First-principles data

Task: estimate the PBEsol+SOC result for trigonal AlBPSb (P3m1, #156).
Answer: hole mass (harmonic mean over directions) 0.266 m_e

Task: estimate the HSE06 result for tetragonal CaNiCuSi<sub>2</sub> (I-4m2, #119).
Answer: density of states within about 0.2 eV of the Fermi level 0.361 states/eV per atom, shear modulus (Hill average) 58.19 GPa, Young's modulus (Hill average) 147.4 GPa, elastic constant C11 191.8 GPa, elastic constant C12 45.07 GPa and elastic constant C13 74.24 GPa

Q: What does DSH give for tetragonal Rb<sub>2</sub>SeI<sub>4</sub> (I4/mmm, #139) (on the lattice of K2SeI4)?
A: The calculated band gap is 3.25 eV.

Q: What does r2SCAN give for orthorhombic AgCuSb<sub>2</sub> (Amm2, #38)?
A: The density of states within about 0.2 eV of the Fermi level is 0.366 states/eV per atom, the mean Fermi velocity is 7.494 10⁵ m/s, the Drude plasma energy (mean over directions) is 5.963 eV and the resistivity times mean free path, ρλ (mean over directions) is 13.93 10⁻¹⁶ Ω m².

Q: What does SevenNet-0 (machine-learned potential) give for monoclinic YScN<sub>2</sub> (C2/m, #12)?
A: The bulk modulus is 185 GPa.

Task: estimate the SCAN+rVV10 result for orthorhombic GeSe<sub>2</sub> (C222, #21).
Answer: calculated band gap 0.39 eV
In experiments on GeSe2 (amorphous), the optical gap is 2.18 eV (298 K, Tauc gap).

Task: estimate the PBEsol result for tetragonal Mg<sub>2</sub>CdO<sub>3</sub> (P4/nmm, #129).
Answer: energy of formation -2.16 eV/atom

Task: estimate the PET-OMat-S (machine-learned potential) result for tetragonal CdZnO<sub>2</sub> (I-42d, #122).
Answer: mean lattice thermal conductivity at 300 K 12.58 W/(m K), lattice thermal conductivity across the c axis at 300 K 12.85 W/(m K), lattice thermal conductivity along the c axis at 300 K 12.03 W/(m K) and mean lattice thermal conductivity at 300 K with a single isotope of each element 13.11 W/(m K)

Task: estimate the PBEsol result for monoclinic NaAgO<sub>2</sub> (C2/c, #15) (remark: without LO-TO splitting).
Answer: top optical phonon 582 cm-1

Q: What does PBEsol give for rhombohedral Mg<sub>3</sub>Zn<sub>2</sub>Se<sub>2</sub>Te<sub>3</sub> (R3m, #160) (+3% biaxial strain in the (10-10) plane)?
A: The energy relative to the unstrained cell is 11.40 meV/atom and the mean in-plane stress, positive in tension is 2.105 GPa.

Q: What does MVS give for trigonal SnSiGe<sub>2</sub> (P3m1, #156) (at 4.5 GPa)?
A: The calculated band gap is 0.22 eV.

Q: What does r2SCAN give for trigonal Be<sub>3</sub>Hg<sub>3</sub>S<sub>4</sub>Se<sub>2</sub> (P3m1, #156) (remark: without LO-TO splitting)?
A: The top optical phonon is 630 cm-1.

Task: estimate the sX-LDA result for monoclinic SeOF<sub>2</sub> (P2<sub>1</sub>/m, #11) (at 1 GPa).
Answer: calculated band gap 5.36 eV

Q: What does SCAN give for orthorhombic V<sub>3</sub>Li (Cmmm, #65)?
A: The density of states within about 0.2 eV of the Fermi level is 0.980 states/eV per atom and the mean Fermi velocity is 3.110 10⁵ m/s.

Q: What does r2SCAN+rVV10 give for tetragonal Ru<sub>4</sub>NiAu (P4/mmm, #123)?
A: The density of states within about 0.2 eV of the Fermi level is 1.030 states/eV per atom, the spin polarisation near the Fermi level is -9.78 % and the largest spin moment on one atom is 0.622 μB.

Q: What does HSE06 give for cubic HfAuCu<sub>4</sub> (F-43m, #216) (at 4 GPa)?
A: The lowest optical phonon at the zone centre (negative if imaginary) is 104.5 cm⁻¹.

Task: estimate the GAM result for Li3TaO4 (I-42m).
Answer: static permittivity 6.4

Task: estimate the r2SCAN result for Co8Al3C (P422) (on the lattice of W8Al3C).
Answer: net moment 1.11 μB/atom

Task: estimate the TASK result for orthorhombic SrMn<sub>2</sub>P<sub>2</sub> (Fmmm, #69).
Answer: net moment 1.22 μB/atom

Task: estimate the LDA+SOC result for monoclinic ZrTiTe<sub>4</sub> (P2/m, #10) (+1.2% biaxial strain in the (100) plane).
Answer: density of states within about 0.2 eV of the Fermi level 0.433 states/eV per atom

Task: estimate the HSE06 result for tetragonal Cs<sub>5</sub>AuO<sub>2</sub>Se (P4/mmm, #123) (remark: without LO-TO splitting).
Answer: top optical phonon 581 cm-1

Q: What does rVV10 give for orthorhombic CuSiO<sub>3</sub> (Pmma, #51) (-1.5% uniaxial strain along [010]) (remark: not the ground state)?
A: The volume is 11.7 Å³/atom.
Measurements on unstrained CuSiO3 (R-3) find a volume of 15.50 Å³/atom (diffraction).

Task: estimate the PBEsol result for rhombohedral In<sub>2</sub>Ga<sub>3</sub>As<sub>3</sub>P<sub>2</sub> (R3m, #160).
Answer: volume 23.8 Å³/atom

Q: What does PBEsol give for Si3Se4 (Pbam)?
A: The energy of formation is -0.16 eV/atom.